Calculated properties

We ran PET-OMAD-S (machine-learned potential) on LaSc<sub>2</sub>N<sub>3</sub> [No. 164] and found that its shear modulus (VRH average) is 77.34 GPa, its E<sub>VRH</sub> is 199.4 GPa, its C11 is 226.9 GPa, its C12 is 109.7 GPa, its C13 is 108.7 GPa and its C33 is 328.3 GPa.
We ran PET-MAD-S 1.6 (machine-learned potential) on LiBiCl<sub>6</sub> [No. 148] and found that its shear modulus (VRH average) is 10.25 GPa, its E<sub>VRH</sub> is 25.19 GPa, its C11 is 26.16 GPa, its C12 is 5.80 GPa, its C13 is 10.34 GPa and its C33 is 37.55 GPa.
When In<sub>2</sub>AlSbAs<sub>2</sub> [No. 44] is calculated with PET-MAD-S 1.6 (machine-learned potential), the shear modulus (VRH average) is 25.82 GPa and the E<sub>VRH</sub> is 66.83 GPa.
When Cu<sub>2</sub>InAlO<sub>4</sub> [No. 164] (at the lattice parameters of Cu<sub>2</sub>InGaO<sub>4</sub>) is calculated with MACE-MPA-0 (machine-learned potential), the shear modulus (VRH average) is 44.52 GPa, the E<sub>VRH</sub> is 118.3 GPa, the C11 is 161.5 GPa, the C12 is 79.54 GPa, the C13 is 67.90 GPa and the C33 is 315.1 GPa.
When ScInO<sub>3</sub> [No. 221] is calculated with MACE-MPA-0 (machine-learned potential), the shear modulus (VRH average) is 48.43 GPa, the E<sub>VRH</sub> is 128.2 GPa, the C11 is 254.6 GPa, the C12 is 53.99 GPa, the C44 is 28.34 GPa and the Poisson's ratio (Hill) is 0.323.
When AlGa<sub>3</sub>B<sub>4</sub>N<sub>4</sub>P<sub>4</sub> [No. 187] is calculated with PET-OMAD-S+D3(BJ) (machine-learned potential), the shear modulus (VRH average) is 54.33 GPa, the E<sub>VRH</sub> is 139.6 GPa, the C11 is 438.1 GPa, the C12 is 178.9 GPa, the C13 is 13.28 GPa and the C33 is 75.45 GPa.
When cubic BaZrO<sub>3</sub> is calculated with PBEsol, the shear modulus (VRH average) is 98.28 GPa, the E<sub>VRH</sub> is 245.6 GPa, the C11 is 325.8 GPa, the C12 is 82.29 GPa and the C44 is 85.14 GPa. In experiments on it, the shear modulus is 97.2 GPa (polycrystal, 96% dense, 298 K) and the Young's modulus is 243 GPa.
When Sn3SSeTe [P3m1] (on the lattice of Pb3SSeTe) is calculated with SevenNet-l3i5 (machine-learned potential), the shear modulus (VRH average) is 5.57 GPa, the E<sub>VRH</sub> is 15.39 GPa, the C11 is 52.13 GPa, the C12 is 17.61 GPa, the C13 is 14.42 GPa and the C33 is 20.72 GPa.